{"compound": "Sc₃GaAl₃N₇", "space_group": "R3m", "system": "+1% uniaxial strain along [1-100]", "method": "DFT (PBEsol)", "average volume per atom [Å^3/atom]": 9.8}
{"compound": "NiFe₂TiO₆", "space_group": "R3", "method": "rigid-ion Morse (force field)", "average volume per atom [Å^3/atom]": 9.9}
{"compound": "Mg₄Bi₂O", "space_group": "I4/mmm", "method": "DFT (PBEsol)", "average volume per atom [Å^3/atom]": 20.2}
{"compound": "CCoTS", "space_group": "Fmm2", "experiment": "Cu2CoSnS4 (I-42m): volume 19.63 Å³/atom (diffraction)", "method": "MACE-MPA-0 (machine-learned potential)", "average volume per atom [Å^3/atom]": 19.5}
{"compound": "Ba₆Ni₅O₁₅", "space_group": "R32", "system": "at 3 GPa", "method": "BEEF-vdW", "average volume per atom [Å^3/atom]": 14.1}
{"compound": "LiPd2Zn", "space_group": "Fm-3m", "method": "optB88-vdW", "average volume per atom [Å^3/atom]": 13.8}
{"compound": "KMg₄Sb₃", "space_group": "R-3m", "method": "DFT (PBEsol)", "average volume per atom [Å^3/atom]": 30.0}
{"compound": "YbScRh₂Te₂", "space_group": "P-4m2", "system": "+1% biaxial strain in the (001) plane", "method": "DFT (PBEsol)", "average volume per atom [Å^3/atom]": 21.2}
{"compound": "chalcopyrite copper gallium disulfide", "system": "+0.75% uniaxial strain along [100]", "experiment": "unstrained CuGaS2 (I-42d): volume 18.75 Å³/atom (diffraction)", "method": "PET-OMat-S (machine-learned potential)", "average volume per atom [Å^3/atom]": 19.2}
{"compound": "barium copper sulfide fluoride", "space_group": "P4/nmm", "method": "PET-OMAD-S (machine-learned potential)", "average volume per atom [Å^3/atom]": 18.4}
{"compound": "YbFe₂O₄", "space_group": "R-3m", "experiment": "volume 12.33 Å³/atom (diffraction)", "method": "r2SCAN meta-GGA", "remark": "doubtful", "average volume per atom [Å^3/atom]": 12.2}
{"compound": "Hf2FeIr3", "space_group": "Cmmm", "system": "+1.5% uniaxial strain along [001]", "method": "N12", "average volume per atom [Å^3/atom]": 15.3}
{"compound": "Zr₄AuHgC₂", "space_group": "P-6m2", "method": "DFT (PBEsol)", "average volume per atom [Å^3/atom]": 17.0}
{"compound": "elemental nitrogen", "space_group": "C2/m", "method": "rev-vdW-DF2", "remark": "doubtful: two programs disagree under rev-vdW-DF2", "average volume per atom [Å^3/atom]": 20.7}
{"compound": "Hf₂NbSb", "space_group": "Ama2", "method": "r2SCAN meta-GGA", "average volume per atom [Å^3/atom]": 20.3}
{"compound": "IrCo₅Ag₂", "space_group": "Amm2", "system": "+1% uniaxial strain along [001]", "method": "DFT (PBEsol)", "average volume per atom [Å^3/atom]": 12.7}
{"compound": "HfTa2CrC3", "space_group": "R3m", "method": "r2SCAN meta-GGA", "average volume per atom [Å^3/atom]": 12.0}
{"compound": "GdY3Ti4O12", "space_group": "Pm", "method": "DFT (PBEsol)", "remark": "not the ground state", "average volume per atom [Å^3/atom]": 11.3}
{"compound": "KAu₃S₂", "space_group": "R-3m", "method": "r2SCAN meta-GGA", "average volume per atom [Å^3/atom]": 21.6}
{"compound": "MgFe₆As₄", "space_group": "P-6m2", "method": "DFT (PBEsol)", "average volume per atom [Å^3/atom]": 12.8}
{"compound": "ordered InAs₀.₅P₀.₅", "space_group": "P1", "method": "DFT (PBEsol)", "average volume per atom [Å^3/atom]": 26.8}
{"compound": "La₄SnPTe₂", "space_group": "P2/m", "method": "SevenNet-0 (machine-learned potential)", "average volume per atom [Å^3/atom]": 33.3}
{"compound": "Sc₄HfCd₅", "space_group": "P4/mmm", "method": "TM", "average volume per atom [Å^3/atom]": 21.2}
{"compound": "Sc5AlGaN7", "space_group": "R3m", "system": "-1.5% biaxial strain in the (0001) plane", "method": "DFT (PBEsol)", "average volume per atom [Å^3/atom]": 10.3}
{"compound": "nickel monogermanide", "space_group": "P2₁3", "system": "-1% uniaxial strain along [111]", "experiment": "unstrained NiGe (Pnma): volume 13.40 Å³/atom (diffraction)", "method": "r2SCAN meta-GGA", "average volume per atom [Å^3/atom]": 12.7}
{"compound": "Ti3V2N4", "space_group": "C2/m", "system": "at 12 GPa", "method": "r2SCAN meta-GGA", "average volume per atom [Å^3/atom]": 9.6}
{"compound": "Sc3Ga", "space_group": "Immm", "method": "DFT (PBEsol)", "average volume per atom [Å^3/atom]": 20.9}
{"compound": "Sr₂CaIrSe₆", "space_group": "P2₁/c", "method": "MACE-MPA-0 (machine-learned potential)", "average volume per atom [Å^3/atom]": 27.1}
{"compound": "Cs2S5", "space_group": "C2/m", "experiment": "Cs2S5 (P212121): volume 31.99 Å³/atom (diffraction)", "method": "PET-OMAD-S (machine-learned potential)", "average volume per atom [Å^3/atom]": 29.0}
{"compound": "VCrB2", "space_group": "Amm2", "system": "+2.25% biaxial strain in the (001) plane", "method": "r2SCAN meta-GGA", "average volume per atom [Å^3/atom]": 8.9}
{"compound": "TaSn₃Se₈", "space_group": "P3m1", "method": "r2SCAN+rVV10", "average volume per atom [Å^3/atom]": 25.5}
{"compound": "germanium ditelluride", "space_group": "P4₁2₁2", "method": "r2SCAN-L", "average volume per atom [Å^3/atom]": 34.8}